Computed values

r²SCAN predicts that a gold substitutional on platinum in PtCuAl6 intermetallic [Pmmm] (25% Au doping) (remark: doubtful: the k-mesh, or the interpolation on it, may be too coarse) has a lattice constant a of 2.829 Å and a lattice constant b of 5.544 Å.

LDA predicts that the (110) face of Mg4Ag5Bi intermetallic [P4/mmm] (film thickness 9.5 Å) (remark: doubtful: it includes the strain energy of another functional's geometry) has a surface energy of 1.00 J/m².

r²SCAN gives the (100) surface of Ca2AlF8 [C2/m] (8.8 Å film) a mean distance to the nearest neighbour of 1.951 Å, a distance between the film's outermost nuclei of 6.745 Å and a shortest distance between two atoms of 1.773 Å.

PBEsol gives Zr5Sn3N [P63/mcm] a density of states within about 0.4 eV of the Fermi level of 0.536 states/eV per atom.

HSE06 predicts that rubidium copper gold chloride (Rb2CuAuCl6) [I4/mmm] has an energy of formation of -1.15 eV per atom.

PBEsol gives magnesium titanium nitride (MgTi4N5) [Immm] a bulk modulus of 269 GPa.

vdW-DF2 predicts that a neutral As-on-Al antisite (next to 4 As) in InAlPAs [Pmm2] (32-atom cell) has a calculated gap between filled and empty levels of 0.000 eV.

HSE06 predicts that a neutral magnesium-on-silver antisite in magnesium silver fluoride (MgAgF4) [P21/c] (periodic cell with 24 atoms) has a density of states within about 0.4 eV of the Fermi level of 0.169 states/eV per atom.

WC predicts that a (010) film of Pt2B (about 8 Å thick, with Ni for the outermost Pt) has a calculated band gap of 0.00 eV.

PBEsol gives Co25Pb2 intermetallic [I4/mmm] (pair arrangement: intermediate) (remark: doubtful) a net spin moment of the cell of 37.51 μB and an interaction energy of the pair (negative for attraction) of -0.401 eV.

PBEsol predicts that Heusler FeCo2Ga has a lattice constant a of 5.636 Å. Experimentally, it has a = 5.737 Å (diffraction).

rev-vdW-DF2 gives ε-Ti2N a density of states within about 0.4 eV of the Fermi level of 0.524 states/eV per atom.

BEEF-vdW predicts that alpha-Zn3V2O8 (remark: doubtful: it includes the strain energy of another functional's geometry) has an energy of formation of -1.95 eV per atom.

HISS gives a gallium substitutional on tin (5-fold site) in strontium rhodium tin antimonide (Sr2Rh4Sn3Sb) [C222] (1 out of 9) a density of states within about 0.4 eV of the Fermi level of 0.354 states/eV per atom.

PBEsol gives Sc3HfCu2 intermetallic [P4/mmm] a volume of 18.4 Å³ per atom.

HSE06 predicts that cobalt platinum nickel silicide (CoPtNiSi3) [R3m] has a density of states within about 0.2 eV of the Fermi level of 0.368 states/eV per atom.

HSE06 predicts that an indium substitutional on aluminum in Ga3AlNP3 [Pmm2] (1 out of 4) has a calculated widest gap near the Fermi level of 1.440 eV and a calculated gap between filled and empty levels of 1.440 eV.

PET-OMat-S (machine-learned potential) gives CeOBiS2 [P4/nmm] a volume of 22.2 Å³ per atom.

PBEsol gives Cl substituting for Se in BeAg2GeSe4 [I-4] (1 in 16) a substitution energy of -0.01 eV.

PBEsol+SOC gives ZnVO3 [Cmcm] a largest spin moment on one atom of 0.992 μB and a largest orbital moment on one atom, in size of 0.024 μB.

PBEsol gives a gallium substitutional on indium in strontium copper indium germanide (Sr2Cu3InGe4) [P-4m2] (1 out of 4) a density of states within about 0.4 eV of the Fermi level of 0.316 states/eV per atom.

PBEsol predicts that the (11-20) surface of Mg2Cd3S3Te2 [R3m] (6.4 Å film) has a surface energy of 0.37 J/m².

HSE06 gives a neutral vacant indium site in Sr5Ag2In intermetallic [Fmmm] (32-site supercell, all Δμ = 0 relative to the elemental phases) (remark: doubtful: it includes the strain energy of another functional's geometry) a defect formation energy of 1.63 eV.

OFR2 predicts that a neutral iridium-on-lanthanum antisite in LaIrAl6 intermetallic [P4/mmm] (periodic cell with 32 atoms) has a density of states within about 0.4 eV of the Fermi level of 0.444 states/eV per atom.